| compound | space group | system | functional | result | lab value |
|---|---|---|---|---|---|
| monoclinic cerium orthovanadate (CeVO4) | C2/c | using the CeNbO4 cell parameters | GGA-PBEsol | largest spin moment on one atom 0.722 μB | - |
| Na2MnSnO4 | P2/m | spins ferromagnetic | HSE06 hybrid DFT | largest spin moment on one atom 4.566 μB | - |
| LaMn2Si2N | Cmmm | - | HSE06 hybrid DFT | largest spin moment on one atom 3.074 μB | - |
| tetragonal Co1 Cu2 O2 S2 Sr2 | I4/mmm | - | HSE06 hybrid DFT | largest spin moment on one atom 2.427 μB | ordered moment 3.8 μB (for Co, 5 K, powder neutron diffraction) |
| trigonal cesium hexachlorouranate(IV) (Cs2UCl6) | P-3m1 | - | v2-sregTM | largest spin moment on one atom 2.013 μB | - |
| Cr2Se2ClI | Pmm2 | +3% biaxial strain in the (001) plane | r²SCAN+rVV10 | largest spin moment on one atom 3.197 μB; energy relative to the unstrained cell 15.94 meV/atom; mean in-plane stress, positive in tension 3.406 GPa | - |
| rhombohedral Ga1 Mg2 Ni1 O6 | R3 | using the Mg2PtGaO6 cell parameters | optB86b-vdW | largest spin moment on one atom 0.214 μB | - |
| orthorhombic B4 Co2 Mn1 | Immm | parallel spins | GGA-PBEsol | largest spin moment on one atom 1.394 μB; density of states within about 0.4 eV of the Fermi level 0.459 states/eV per atom; spin polarisation near the Fermi level 22.74 % | - |
| Tl2PuCl6 | P-3m1 | - | r2SCAN meta-GGA | largest spin moment on one atom 3.860 μB | - |
| monoclinic La2 Li1 O6 Ru1 | P21/c | uniaxial [100] strain of +2%, laterally clamped | GGA-PBEsol | largest spin moment on one atom 1.874 μB; energy relative to the unstrained cell 2.565 meV/atom; uniaxial stress, positive in tension 3.829 GPa | unstrained La2 Li1 O6 Ru1 (P21/c): ordered moment 2.2 μB (powder, for Ru, neutron diffraction) |
| hexagonal thallium cobalt trichloride (TlCoCl3) | P63/mmc | up-down-up-down spin configuration | MS-B86bl | largest spin moment on one atom 2.563 μB; energy relative to the parallel start -54.08 meV per Co atom | - |
| tetragonal Cu2 Mn1 Se4 Si1 | I-42m | - | optB86b-vdW | largest spin moment on one atom 4.109 μB | - |
| rhombohedral Mg3 O8 V2 Zn1 | R-3m | uniaxially strained by +1.2% along [0001] | GGA-PBEsol | largest spin moment on one atom 0.964 μB; energy relative to the unstrained cell 0.905 meV/atom; uniaxial stress, positive in tension 2.569 GPa | - |
| Eu3HgSTe3 | R3m | - | HSE06 hybrid DFT | largest spin moment on one atom 6.962 μB | - |
| tetragonal Co1 Ga5 U1 | P4/mmm | - | PBEsol+SOC | largest spin moment on one atom 1.327 μB; largest orbital moment on one atom, in size 1.280 μB | - |
| SrCu3V4O12 | C2/m | - | PBE+U | largest spin moment on one atom 1.070 μB | - |
| tetragonal La2 Ni1 O6 Sn1 | P4/mmm | pressurized to 1.5 GPa | LAK | largest spin moment on one atom 1.702 μB | - |
| trigonal Pt2 S10 Ti2 V1 | P-3m1 | using the VSn2Pt2S10 cell parameters | SCAN+rVV10 | largest spin moment on one atom 1.361 μB | - |
| trigonal Gd2 S2 Te1 | P-3m1 | using the Ac2S2Te cell parameters | SOGGA | largest spin moment on one atom 6.769 μB | - |
| tetragonal O10 Rh1 Si4 | P4/ncc | - | HSE06+D3 | largest spin moment on one atom 1.854 μB | - |
| monoclinic Cu4 Ni1 S7 Si2 | C2 | pressurized to 6 GPa | HSE06 hybrid DFT | largest spin moment on one atom 1.432 μB | - |
| triclinic C14H8Fe2N6O4S4 | P-1 | - | r²SCAN+D3(BJ) | largest spin moment on one atom 2.015 μB | - |
| tetragonal H6 K1 Mn1 Na1 | I-4m2 | - | HSE06 hybrid DFT | largest spin moment on one atom 3.231 μB | - |
| trigonal Mn1 O6 Pb1 W1 | P312 | - | WC | largest spin moment on one atom 2.666 μB | - |